Calculated properties

| formula | symmetry | system | expt. | theory | remark | result |
|---|---|---|---|---|---|---|
| Rb₅NaSe₃ | P-62m | - | - | GGA-PBE | - | energy of formation -0.92 eV/atom |
| ZrCo₆Ge₆ | P6/mmm | biaxial ε∥ = +2%, (0001) plane | - | GGA-PBEsol | - | calculated band gap 0.00 eV |
| TiSiC₂ | P6₃mc | biaxial ε∥ = -1%, (0001) plane | - | GGA-PBEsol | - | lowest optical phonon at the zone centre (negative if imaginary) 95.08 cm⁻¹ |
| K₂PbSnCl₆ | P4/mmm | - | - | PET-OMat-S (machine-learned potential) | - | energy of formation -1.56 eV/atom |
| TiTaC | P3m1 | - | - | SevenNet-l3i5 (machine-learned potential) | without LO-TO splitting | top optical phonon 641 cm-1 |
| Ni₃Sn₂Bi₂ | C2/m | biaxial ε∥ = -3%, (010) plane | - | PET-OMat-S (machine-learned potential) | - | energy relative to the unstrained cell 12.59 meV/atom; mean in-plane stress, positive in tension -3.654 GPa |
| SbF3 | Pnma | - | SbF3 (Ama2): optical gap 4.3 eV (UV-vis-NIR absorption edge) | HSE06@PBE | - | calculated band gap 6.24 eV |
| ordered Cd₀.₂₅Zn₀.₇₅O | Amm2 | biaxial ε∥ = -0.5%, (001) plane | - | vdW-DF2 | - | hole mass (harmonic mean over directions) 0.261 m_e |